Simulation summary

formula; space group; case; method; remark; result; measured
Zr3S4Se2; -; 2D sheet; DFT-PBEsol; -; ionization potential (IP) 5.93 eV; -
L12 Pt3Sn; Pm-3m; -; DFT-PBE; -; "density of states within about 0.2 eV of the Fermi energy 0.298 states/eV per atom; average Fermi velocity 2.996 10⁵ m/s; Hill shear modulus 59.84 GPa; Hill Young's modulus EH 163.2 GPa; stiffness matrix element C11 265.6 GPa; stiffness matrix element C12 166.0 GPa"; -
Cs2NiO2; I4/mmm; ε_biax = -1.6% in the (001) plane; DFT-PBEsol; -; "a 4.283 Å; c lattice constant 13.56 Å; ρ_calc 4.760 g/cm^3; average nearest-neighbor distance ⟨dNN⟩ 2.229 Å; shortest center-to-vertex distance in the Cs coordination polyhedron 3.048 Å; d_max from Cs to its first coordination shell 3.070 Å"; unstrained Cs2NiO2 (I4/mmm): a = 4.407, c = 13.561 Å (298 K, powder X-ray diffraction)
GeSiO4; C2; at 4 GPa; optB88-vdW; doubtful; direction-averaged hole mass mh (harmonic mean) 2.803 m_0; -
CaCr2Ge2; Fddd; -; DFT-PBE; -; largest local magnetic moment (spin contribution) 2.530 μB; -
HfSnS2Se2; P3m1; (0001) biaxial strain, ε∥ = +2%, ε⊥ = 0; optB88-vdW; -; theoretical band-gap energy 0.36 eV; -
Ir2Pd; I4/mmm; under uniaxial strain of -4.5% in the [001] direction; SCAN; -; theoretical band-gap energy 0.00 eV; -
Rb2MnC2O6; Fdd2; -; PBE+U; -; largest local magnetic moment (spin contribution) 4.620 μB; -